## Zn2Cd2STe3 in C2
Stillinger-Weber (force field) results
remark: without LO-TO splitting
maximum zone-center phonon frequency (no LO-TO splitting): 411 cm-1

## KRbNa2ZrS3Se in Cm
r2SCAN meta-GGA results
theoretical density: 2.239 g/cm³
avg. NN distance rNN: 2.687 Å
unit-cell edge length a: 9.508 Å
b lattice parameter: 10.04 Å
unit-cell edge length c: 7.828 Å
β (conventional cell): 119.8 °

## CN in Pnnm, -1.5% biaxial strain in the (010) plane
HSE06 hybrid DFT results
remark: without LO-TO splitting
maximum zone-center phonon frequency (no LO-TO splitting): 1450 cm-1
expt.: unstrained CN (Pbca): highest zone-centre phonon 2340 cm⁻¹ (20 K, Raman spectroscopy)

## ordered PtGe0.5Si0.5 in Pmn2_1
r2SCAN meta-GGA results
theoretical density: 12.94 g/cm³
avg. NN distance rNN: 2.452 Å
unit-cell edge length a: 3.642 Å
b lattice parameter: 5.744 Å
unit-cell edge length c: 6.021 Å
mean bond length between the Pt site and its 10 nearest neighbours: 2.717 Å